## sodium manganese tin phosphide Na$_{2}$MnSnP (P4/nmm, #129)
r2SCAN results
cell volume per atom: 22.1 Å^3/atom

## CdSiP$_{2}$ (I-42d, #122)
r2SCAN+rVV10 results
cell volume per atom: 21.1 Å^3/atom

## CuCrO2 (P63/mmc)
r2SCAN+U results
ΔH$_{f}$: -1.75 eV per atom
observed: CuCrO2 (delafossite 3R, R-3m): formation enthalpy = -670.8 kJ/mol (powder, 298 K, third-law analysis of literature emf data with measured heat capacity)

## uranium osmium silicide U$_{2}$Os$_{3}$Si (P6$_{3}$/mmc, #194)
r2SCAN results
remark: the magnetic order is undecided
largest site-resolved magnetic moment: 1.30 μ_B
saturation magnetization: 0.30 T
absolute value of the spin polarization at E$_{F}$: 32 %
energy by which FM order is favored over the best competing order: 4 meV per magnetic atom

## BiBO$_{3}$ (Pna2$_{1}$, #33)
r2SCAN results
density: 6.09 g/cm^3
ΔE vs. competing phases: 105 meV atom⁻¹
cohesive energy of the solid: 5.28 eV per atom

## CsLu$_{2}$S$_{2}$I$_{3}$ (C2/m, #12)
PBE results
calculated E$_{g}$: 2.62 eV

## copper cobalt iron oxide CuCoFeO$_{4}$ (Imma, #74)
r2SCAN+U results
ΔH$_{f}$: -1.24 eV per atom

## sodium gold oxide Na$_{3}$AuO$_{2}$ (Ibam, #72)
HSE06 results
calculated E$_{g}$: 2.44 eV

## brookite TiO$_{2}$
r2SCANh results
cell volume per atom: 10.6 Å^3/atom
observed: volume = 10.72 Å³/atom (diffraction)

## silver chromium oxide Ag$_{2}$CrO$_{2}$ (P-3m1, #164)
r2SCAN results
net spin moment: 0.56 μ_B/atom

## Bi$_{4}$Se$_{3}$S$_{3}$ (Pmc2$_{1}$, #26)
r2SCAN+D4 results
net spin moment: 0.00 μ_B/atom

## Sr2BN2Cl (R-3m)
PBE results
net spin moment: 0.00 μ_B/atom

## Cs2KAgO2 (Pnnm)
r2SCAN+rVV10 results
ΔH$_{f}$: -1.05 eV per atom

## EuHCl (P4/nmm, #129)
HSE06 results
bandgap calculated with the HSE06 hybrid functional: 2.28 eV

## tin bromide SnBr$_{2}$ (Pmn2$_{1}$, #31)
HSE06 results
calculated E$_{g}$^dir: 3.01 eV
observed: SnBr2 (Pnma): band gap = 3.4 eV (powder, 300 K, diffuse reflectance)

## Sr4CoO5 (Cmcm)
r2SCAN results
net spin moment: 0.00 μ_B/atom

## manganese telluride MnTe (P-3m1, #164)
r2SCAN+rVV10 results
ΔH$_{f}$: -0.54 eV per atom
observed: MnTe (P63/mmc): formation enthalpy = -0.568 eV/atom (298 K, vaporisation measurements)

## GdLuAl6 (Fm-3m)
r2SCAN results
G-modulus: 69.2 GPa
Young's modulus E: 163 GPa

## bismuth chromium chloride BiCrCl$_{6}$ (P6$_{3}$, #173)
r2SCAN+U+rVV10 results
ΔH$_{f}$: -1.17 eV per atom

## strontium calcium manganese oxide Sr$_{2}$Ca$_{2}$Mn$_{3}$O$_{9}$ (Imm2, #44)
PBE+U results
ΔH$_{f}$: -2.53 eV per atom

## lithium manganese iron sulfide LiMn$_{3}$Fe$_{2}$S$_{6}$ (C2, #5), transition: Curie
PBE force theorem, mean field results
Curie temperature T$_{C}$ in the mean-field approximation (force theorem): 943 K

## rubidium sodium gold arsenide Rb$_{2}$NaAu$_{3}$As$_{2}$ (R3m, #160)
HSE06 results
calculated E$_{g}$^dir: 1.26 eV

## americium boride AmB$_{6}$ (Pm-3m, #221)
PBE results
ΔH$_{f}$: -0.43 eV per atom

## D019 MoCo$_{3}$
r2SCAN results
largest site-resolved magnetic moment: 1.27 μ_B
saturation magnetization: 0.00 T
absolute value of the spin polarization at E$_{F}$: 0.0 %
energy by which FM order is favored over the best competing order: -39 meV per magnetic atom